Crystal & Symmetry & Case & Functional & Result & expt. \\
\hline
FeNiAs4 & P21/c & - & r2SCAN & net magnetic moment μ 0.00 Bohr magnetons per atom & - \\
rhombohedral ZnCd$_4$O$_5$ & R3m & cobalt interstitial defect (Co$_\text{i}$) & r2SCAN & partial atomic volume of a single added Co atom 16.7 Å³; change in total magnetic moment of the cell on adding one Co atom 3 μB & - \\
hexagonal NiMn$_3$Zr$_2$ & P6$_3$/mmc & - & r2SCAN & atomic volume 16.1 Å3/atom & - \\
rhombohedral PtTe & R$\bar{3}$m & - & rev-vdW-DF2 & atomic volume 23.1 Å3/atom & volume = 22.65 Å³/atom (diffraction) \\